DFT results

At the PET-OMAD-S (machine-learned potential) level, tetragonal ordered ZnSe0.5S0.5 [No. 115] shows a K0 of 69 GPa.

According to GGA-PBE, zinc blende gallium arsenide (+1.5% uniaxial strain along [001]) has an electron effective mass m* of 0.02 m_e. In the lab, unstrained GaAs (F-43m) shows an electron mass of 0.068 m_e (Γ valley).

At the GGA-PBEsol level, epsilon-hafnium dihydride [No. 139] (+0.8% biaxial strain in the (001) plane) shows a lattice parameter along the a axis of 3.494 angstrom, a c-axis lattice parameter of 4.187 angstrom, a mass per unit volume of 11.73 g/cm3, a mean nearest-neighbor separation of 2.037 angstrom, a distance from hydrogen to the closest atom in its first coordination shell of 2.037 angstrom and a largest H–ligand distance in the first coordination shell of 2.093 angstrom. Experimentally, unstrained HfH2 (I4/mmm) has a = 3.478, c = 4.361 Å (diffraction) and a density of 11.4 g/cm³.

At the PET-OMat-S (machine-learned potential) level, tetragonal TiTaIr2 [No. 123] shows a c44 of 100.2 GPa, a VRH Poisson's ratio of 0.328, a polycrystalline longitudinal sound velocity of 4.731 km s⁻¹, a transverse acoustic velocity vT in polycrystalline form of 2.392 km s⁻¹ and a Debye temperature from elastic wave velocities of 319.8 K.